Simulation summary

When FeSi-type RuSi (P2_13) is calculated with HSE06@PBE (remark: doubtful: the step to a band edge, which was taken from another method's bands, may not hold here), the calculated energy band gap is 0.33 eV. When it is measured, the band gap is 0.26 eV (electrical transport).

When a sheet of GeS (+1% biaxial strain in its plane) is calculated with HSEsol, the calculated energy band gap is 2.48 eV.

When Bi2O3 (P-3m1) is calculated with GW (G₀W₀@PBE), the calculated energy band gap is 1.45 eV. In the lab, Bi2O3 (α) shows a band gap of 2.85 eV (indirect).

When wurtzite InP (uniaxially strained by -0.8% along [1-100]) is calculated with GW (G₀W₀@PBEsol), the calculated energy band gap is 1.19 eV. When InP (P63mc) is measured, the band gap is 1.42 eV (nanostructure, 300 K, photoluminescence).